DFT results

Compound & Space group & Case & Theory & Remark & Atomic volume [Å³/atom] & expt. \\
\hline
Mn6CN2 & P-31m & at 10 GPa & HISS & doubtful & 12.4 & - \\
SiSSe & Ima2 & - & r2SCAN+D3(BJ) & - & 26.4 & - \\
HfNbSiGe & P21/m & - & r2SCAN & - & 16.7 & - \\
AlB2N2Sb & P3m1 & - & BLYP & - & 12.1 & - \\
SrZrO3 & Pnma & +2.4% uniaxial strain along [100] & rigid-ion Morse (force field) & - & 14.2 & unstrained SrZrO3 (Pnma): volume 13.79 Å³/atom (diffraction) \\
B20 PtAl & - & - & r2SCAN & - & 14.5 & - \\
Sc3IrCuNiAl3 & P-62m & - & PBEsol & - & 16.5 & - \\
Ru2PtAgAl6 & Amm2 & - & HISS & - & 14.1 & - \\
ScAuSn & Pnma & - & r2SCAN & - & 21.1 & ScAuSn (F-43m): volume 22.04 Å³/atom (diffraction) \\
Zr2TiMoN4 & P2/m & - & r2SCAN & - & 10.9 & - \\
Fe13Ge3 & Pm-3m & +0.75% biaxial strain in the (001) plane & r2SCAN & doubtful & 12.0 & - \\
MgPb3S3Se & R3m & +1.5% biaxial strain in the (0001) plane & AM05 & - & 24.8 & - \\
Pt3AuSn8 & R-3 & at 3 GPa & r2SCAN & - & 23.2 & - \\
Sn3O4 & P21/c & - & r2SCAN+rVV10 & - & 16.1 & - \\
Fe3Pt2PdNi2 & Pmmm & - & SevenNet-0 (machine-learned potential) & doubtful: it relaxed to a cell whose proportions differ from the given one's by over 8% & 12.4 & - \\
LaYO3 & P-6m2 & +0.8% biaxial strain in the (0001) plane & LDA & - & 20.1 & - \\